Simulation summary

With HSE06@PBE, we obtain for ordered W0.5Mo0.5S2 [P-6m2] a calculated electronic band gap of 1.4 eV. In experiments on W0.5Mo0.5S2 (alloy, P63/mmc), the band gap is 1.4 eV (photoluminescence at ambient conditions).

Calculations on Mg2SSe [P-4m2] (+1.6% uniaxial strain along [001]) with PBEsol yield a volume of 24 Å³/atom.

Calculations on 2H-Ge (+0.5% axial strain in the [11-20] direction) with LDA yield a total energy per atom referenced to zero strain of 0.230 meV atom⁻¹ and a uniaxial stress (tension positive) of 0.683 GPa.

Calculations on KNaPdH4 [I-4m2] with PBE yield an average electron effective mass of 0.63 m_0.

Calculations on WSO6 [P4212] with PBE yield an average electron effective mass of 0.97 m_0.

Calculations on CdHgSe2 [P-4m2] (at 3 GPa) with LDA yield a length of lattice vector a of 4.215 angstrom, a lattice constant c of 5.932 angstrom, a density of 7.420 g/cm^3, an average nearest-neighbor distance ⟨dNN⟩ of 2.571 angstrom, a shortest Cd–neighbor distance in the first coordination shell of 2.566 angstrom and a longest Cd bond length in the first coordination shell of 2.566 angstrom.

With MACE-MPA-0 (machine-learned potential), we obtain for Sn2Pb3Ge5 [I-4m2] a B0 of 35 GPa.

Calculations on GeSi2N4 [I-42d] with HSE06@PBE yield a calculated electronic band gap of 4.6 eV.